crystal & symmetry & case & experiment & functional & remark & result \\
\hline
In$_5$Ga$_3$Se$_7$S & P1 & substitutional Cd impurity at the Ga site (site 2 of 3), 1 in 6 & - & HSE06+D3(BJ) & - & calculated widest gap near the Fermi level 0.855 eV; calculated gap between filled and empty levels 0.000 eV \\
LiLa$_2$FeO$_6$ & R$\bar{3}$ & substitutional Si impurity at the Li site, 1 in 4 & - & HISS & not the ground state & calculated widest gap near the Fermi level 3.103 eV; calculated gap between filled and empty levels 3.103 eV; net spin moment of the cell 15 μB; largest spin moment on one atom 3.430 μB \\
scheelite-type ScVO$_4$ & I4$_1$/a & substitutional In impurity at the Sc site, 1 in 4 & undoped ScVO4 (I41/amd): optical gap = 3.49 eV (77 K, lowest band of the luminescence excitation spectrum) & DFT (r2SCAN) & - & calculated widest gap near the Fermi level 2.565 eV; calculated gap between filled and empty levels 2.565 eV \\
KZn2BO3Br2 & R32, no. 155 & point defect S_O, 1-in-12 replacement & undoped KZn2BO3Br2 (R32): optical gap = 5.93 eV (UV absorption) & r2SCAN+D3(BJ) & - & calculated widest gap near the Fermi level 3.904 eV; calculated gap between filled and empty levels 3.904 eV \\
Cs$_2$LiRhCl$_6$ & P$\bar{3}$m1 & neutral Li-on-Cl antisite, 30-atom cell & - & DD-r2SCANH+SOC & - & calculated widest gap near the Fermi level 3.490 eV; calculated gap between filled and empty levels 3.490 eV \\
CaB$_{12}$Sn & Fm$\bar{3}$m & substitutional Al impurity at the B site, 1 in 48 & - & HSE12 & doubtful: the cell isn't fully relaxed & calculated widest gap near the Fermi level 0.688 eV; calculated gap between filled and empty levels 0.688 eV \\
ecandrewsite (ZnTiO$_3$) & - & substitutional Ag impurity at the Ti site, 1 in 8 & undoped ZnTiO3 (R-3): band gap = 3.06 eV & TPSSh & - & calculated widest gap near the Fermi level 2.087 eV; calculated gap between filled and empty levels 0.000 eV; net spin moment of the cell 1 μB; largest spin moment on one atom 0.357 μB \\
Cu$_2$B$_2$SSe$_3$ & C2 & substitutional P impurity at the S site, 1 in 4 & - & hybrid DFT (HSE06) & - & calculated widest gap near the Fermi level 1.574 eV; calculated gap between filled and empty levels 0.383 eV; net spin moment of the cell 1 μB; largest spin moment on one atom 0.161 μB \\